Calculated properties

According to LDA, CuSbN2 in #122 (remark: doubtful: it includes the strain energy of another functional's geometry) has a formation energy of 0.35 eV per atom.
At the OFR2 level, Ag4Cu3Al in #139 shows a formation energy of 0.04 eV per atom.
At the MACE-MPA-0 (machine-learned potential) level, NaTbS2 in #166 shows a formation energy of -1.86 eV per atom.
According to SCAN+rVV10, Ti6VCrMn8 in #139 (remark: doubtful: it includes the strain energy of another functional's geometry) has a formation energy of -0.12 eV per atom.
At the RPA@r2SCAN level, TiMo5 in Cmmm shows a formation energy of -0.12 eV per atom.
At the OFR2 level, Ru2AgSn4 in R-3m shows a formation energy of 0.01 eV per atom.
At the HSE06 level, BaCa3S4 in Cmmm shows a formation energy of -2.24 eV per atom.
According to LDA, HfNbSe4 in #164 (remark: doubtful: it includes the strain energy of another functional's geometry) has a formation energy of -1.05 eV per atom.
According to r2SCAN, Na4AuI5 in #166 has a formation energy of -1.24 eV per atom.
According to r2SCAN, Nb4CrB6 in #65 has a formation energy of -0.68 eV per atom.
At the r2SCAN+SOC level, La4Zn3 in #148 shows a formation energy of -0.24 eV per atom.
According to r2SCAN, Ni5In in #65 (ferromagnetic order) (remark: doubtful) has a formation energy of -0.01 eV per atom.
According to r2SCAN, scandium monophosphide (ScP) in #194 (NiAs-type starting geometry) has a formation energy of -1.58 eV per atom. Measurements on ScP (Fm-3m) find a formation enthalpy of -343 kJ/mol (298 K, Knudsen effusion at 1767-2209 K).
According to MACE-MPA-0 (machine-learned potential), GdSb2O4Cl in #123 has a formation energy of -2.15 eV per atom.
According to HSE06, TiNbN in P4/nmm has a formation energy of -1.21 eV per atom.
At the rVV10 level, C12H8N2S4 in #2 shows a formation energy of 0.00 eV per atom.